Crystal  Symmetry  System  Theory  Volume [Å³ per atom]  lab value
orthorhombic LiGe2As3  Imm2, orthorhombic  -  r²SCAN+SOC  23.0  -
trigonal ordered InP0.5As0.5  P-3m1, trigonal  P-3m1 site ordering, fraction of unlike pairs = 12%  PET-MAD-S 1.6 (machine-learned potential)  22.2  -
cubic CaVO3  Pm-3m  -  r2SCAN meta-GGA  10.9  -
Mg2SnSiN4  I-4  +1% uniaxial strain along [001]  GGA-PBEsol  12.2  -
rhombohedral TlSbTe2 (thallium antimony telluride)  R3m, rhombohedral  -  GGA-PBEsol  32.9  TlSbTe2 (R-3m): volume = 32.93 Å³/atom (diffraction)
tetragonal Pt5Ni3  P4/mmm, tetragonal  spin-restricted  GGA-PBEsol  13.3  -
monoclinic Ga4Al3As7  C2, monoclinic  C2 site ordering, fraction of unlike pairs = 62%  DFT-LDA  22.5  -
tetragonal SnZn3Se4  I4/mmm, tetragonal  -  r2SCAN meta-GGA  20.8  -
cubic Ag2Se (silver selenide)  Pn-3m, cubic  -  SOGGA11  36.9  Ag2Se (P212121): volume = 19.86 Å³/atom (290 K, diffraction)
HfPd2Se6  C2/m  -  r²SCAN+rVV10  23.2  -
triclinic C16H20S2  P-1, triclinic  under 2 GPa  r²SCAN+D3(BJ)-ATM  8.2  -
rhombohedral Sc4IrAg2Zn  R-3m, rhombohedral  -  HSE06 hybrid DFT  18.9  -
orthorhombic Cr2TaMoC4  Pmm2, orthorhombic  -0.75% strain applied along the [010] axis  GGA-PBEsol  9.4  -
BaAgCl6  R-3m  -  GGA-PBEsol  25.0  -
rhombohedral Ag4Sn  R-3m, rhombohedral  -  PET-OMat-S (machine-learned potential)  19.6  -
tetragonal In3Ga2As3Sb2  I-4m2, tetragonal  -1.6% strain applied along the [100] axis  r2SCAN meta-GGA  28.4  -